At the PET-MAD-S 1.6 (machine-learned potential) level, rock-salt TiC (Fm-3m) (+1% uniaxial strain along [111]) shows a volume per atom of 10 Å^3/atom. Experimentally, unstrained TiC (Fm-3m) has a volume of 10.13 Å³/atom (diffraction).
According to r2SCAN+rVV10, hcp Rh (under 4 GPa pressure) has a volume per atom of 13 Å^3/atom. Measurements on Rh (Fm-3m) at ambient pressure find a volume of 13.75 Å³/atom (diffraction).
According to HSE06 hybrid DFT, IrRhZnGa (F4̄3m, #216) ((110) biaxial strain, ε = +3%) has a volume per atom of 14 Å^3/atom.
At the SevenNet-0 (machine-learned potential) level, InPO2S2 (P1) shows a volume per atom of 22 Å^3/atom.
According to GGA-PBEsol, Au₃Ag₃Sn₂ (P6̄m2, #187) has a volume per atom of 18 Å^3/atom.
According to DFT-LDA, AuInTe2 (I-42d) has a volume per atom of 33 Å^3/atom.
According to GFN1-xTB (tight binding), Bi₃InSe₆ (R3m, #160) has a volume per atom of 26 Å^3/atom.
According to OFR2, Ti₄BN₃ (Pm3̄m, #221) has a volume per atom of 10 Å^3/atom.
At the GGA-PBEsol level, Sr2CoAuO (P4/mmm) shows a volume per atom of 20 Å^3/atom.
According to r2SCAN+D3(BJ)-ATM, CdAg₂TiS₄ (I4̄, #82) has a volume per atom of 23 Å^3/atom.
According to GGA-PBEsol, ordered Ba₀.₅Sr₀.₂₅Ca₀.₂₅O₂ (Immm, #71) has a volume per atom of 15 Å^3/atom.
According to r2SCAN meta-GGA, PbSiGe₂ (C2/m, #12) (under uniaxial strain of +1% in the [010] direction) has a volume per atom of 26 Å^3/atom.
At the vdW-DF-cx level, Sr₂TlInBr₂Cl₄ (P1, #1) (remark: doubtful: it relaxed to a cell whose proportions differ from the given one's by over 8%) shows a volume per atom of 34 Å^3/atom.
At the vdW-DF3-opt1 level, La₃FeBi (R3m, #160) shows a volume per atom of 28 Å^3/atom.
According to GGA-PBEsol, V₂Se₃ (R3̄c, #167) (remark: not the ground state; doubtful) has a volume per atom of 18 Å^3/atom.
At the GGA-PBEsol level, LaCuAgGe₂ (I4̄m2, #119) shows a volume per atom of 19 Å^3/atom.
According to PET-OMat-S (machine-learned potential), CuAl (Pm3̄m, #221) ((001) biaxial strain, ε = +0.8%) has a volume per atom of 13 Å^3/atom. Measurements on unstrained CuAl (C2/m) find a volume of 14.03 Å³/atom (diffraction).
According to GGA-PBEsol, Ru₂IrNi (Pmm2, #25) has a volume per atom of 13 Å^3/atom.
According to SOGGA, AlNbO4 (I41md) has a volume per atom of 10 Å^3/atom.
According to DFT-LDA, InTaO4 (Cmmm) has a volume per atom of 12 Å^3/atom. Measurements on InTaO4 (P2/c) find a volume of 11.98 Å³/atom (diffraction).
At the HSE06 hybrid DFT level, ReRuRhGe (F-43m) shows a volume per atom of 14 Å^3/atom.
At the GGA-PBEsol level, Ir3Co (Pm-3m) shows a volume per atom of 13 Å^3/atom.
According to HSE06 hybrid DFT, Ag₄LaY (F4̄3m, #216) has a volume per atom of 23 Å^3/atom.
According to HSE06 hybrid DFT, ZnSnO₃ (Amm2, #38) has a volume per atom of 17 Å^3/atom.